DFT results

1. Ta3Pt4 [I4/mmm]: PET-OMAD-S (machine-learned potential) bulk modulus 246 GPa
2. ScNb2Rh9 [P4/mmm]: MACE-MPA-0 (machine-learned potential) bulk modulus 227 GPa
3. Ti3Pt [Pm-3n]: HSE bulk modulus 176 GPa
4. YNbN2O [Pmc21]: MACE-MPA-0 (machine-learned potential) bulk modulus 118 GPa
5. potassium trifluorostannate(II) [R-3]: SevenNet-0 (machine-learned potential) bulk modulus 14 GPa
6. iron monophosphide [C2/m]: GGA-PBEsol bulk modulus 220 GPa [experiment: FeP (MnP-type orthorhombic, Pnma): bulk modulus 205 GPa (high-pressure diffraction)]
7. RuCo7Ni4 [P3m1]: MACE-MPA-0 (machine-learned potential) bulk modulus 208 GPa
8. Pt6In8Si [R-3]: MACE-MPA-0 (machine-learned potential) bulk modulus 103 GPa
9. Pt4PdNi5 [P4/mmm]: EAM (force field) bulk modulus 201 GPa
10. Co2Pt4CuAl [Cm]: PET-OMat-S (machine-learned potential) bulk modulus 187 GPa
11. ordered Sn0.5Ge0.5Si2C2 [Cm]: PET-MAD-S 1.6 (machine-learned potential) bulk modulus 164 GPa
12. Hf3Zr2SSe9 [Cm]: rVV10 bulk modulus 36 GPa
13. Ba5SrZrO8 [Immm]: r²SCAN bulk modulus 82 GPa
14. Hf3SiN [Cmcm]: PET-MAD-S 1.6 (machine-learned potential) bulk modulus 158 GPa
15. ordered Cd0.75Hg0.25Se [Amm2]: PET-OMat-S (machine-learned potential) bulk modulus 43 GPa
16. Ta3Nb4CN6 [P3m1]: HSE bulk modulus 351 GPa
17. Sc2Fe2CSn2 [C2/m]: GGA-PBEsol bulk modulus 107 GPa
18. Lu2Cu2O5 [C2/m]: MACE-MPA-0 (machine-learned potential) bulk modulus 146 GPa
19. CoIrAl2O8 [Immm]: r²SCAN bulk modulus 243 GPa
20. KRbAsOF5 [Imm2]: SevenNet-l3i5 (machine-learned potential) bulk modulus 15 GPa
21. magnesium boron nitride [P63/m]: GGA-PBEsol bulk modulus 139 GPa
22. SrNiGeN [P4/nmm]: PET-OMat-S (machine-learned potential) bulk modulus 93 GPa
23. ordered CdSe0.25Te0.75 [Amm2]: r²SCAN bulk modulus 43 GPa
24. Rb4ZnP2 [R-3m]: GGA-PBEsol bulk modulus 16 GPa
25. MoCo3Ge4 [R3]: PET-OMat-S (machine-learned potential) bulk modulus 151 GPa
26. Hf3Co2Ge3 [Cmcm]: SevenNet-0 (machine-learned potential) bulk modulus 165 GPa
27. Y2PtSi [Amm2]: PET-OMAD-S (machine-learned potential) bulk modulus 93 GPa
28. CaSb2F12 [P-1]: rVV10 bulk modulus 18 GPa
29. Ti3Pt4Si4 [Immm]: GGA-PBEsol bulk modulus 203 GPa
30. LiNbRhIn [F-43m]: HSE bulk modulus 155 GPa
31. ordered Cu2Cd0.5Hg0.5SnTe4 [Amm2]: PET-MAD-S 1.6+D3(BJ) (machine-learned potential) bulk modulus 49 GPa
32. VSiGe [P3112]: PET-OMat-S (machine-learned potential) bulk modulus 155 GPa